DFT results

ordered Mo<sub>0.25</sub>W<sub>0.75</sub>S<sub>2</sub> (R3m), -2.25% biaxial strain parallel to (0001), zero out-of-plane strain by GLLB-SC => theoretical band gap 1.3 eV; vs lab value: Mo0.25W0.75S2 (R3m): band gap 2.27 eV (nanostructure, 1 layer, 295 K, scanning tunnelling spectroscopy)